First-principles data

Compound	Symmetry	Case	measured	Theory	Remark	Calculated band gap Eg [eV]
CdCl2-type CoCl2	R-3m	sheet, 1 layer	CoCl2 (R-3m): band gap 3.9 eV (film, 1 layer, scanning tunnelling spectroscopy at low temperature)	rVV10	-	0.52
beta-FeP₄ (001) surface	-	film thickness 13.7 Å	bulk FeP4 (monoclinic, P21/c): band gap 0.32 eV (300 K, thermal gap, twice the resistivity activation energy, resistivity vs temperature)	PBEsol	doubtful	0.00